Computed values

Crystal  Symmetry  Theory  Remark  Result  experiment
Ho2LuAlS6  R3  HSE  4f levels left out  calculated band gap 3.04 eV  -
CsLaTiO4  P4/nmm  HSE  -  E_f -3.04 eV/atom  -
IrGe3BAs4  P1, no. 1  r²SCAN  -  ρ 7.23 g/cc; energy relative to the most stable decomposition products 55 meV/atom; crystal binding energy relative to isolated atoms 4.25 eV/atom  -
NaNiF4  P21/c, no. 14  r2SCAN+rVV10  -  E_f -2.38 eV/atom  -
antiferrodistortive SrTiO3  -  r2SCANh  -  calculated band gap 3.16 eV  band gap 3.22 eV (perovskite, single crystal, 8 K, photoluminescence)
RbInSn2Te6  P1  r2SCAN+rVV10  -  calculated band gap 1.22 eV  -
Cs2CrCl4  Cmce, no. 64  r2SCAN+rVV10  -  E_f -2.03 eV/atom  -
Tl2AgSbS4  Cc  r2SCAN+rVV10  -  shear modulus G 7.9 GPa; E 21.1 GPa  -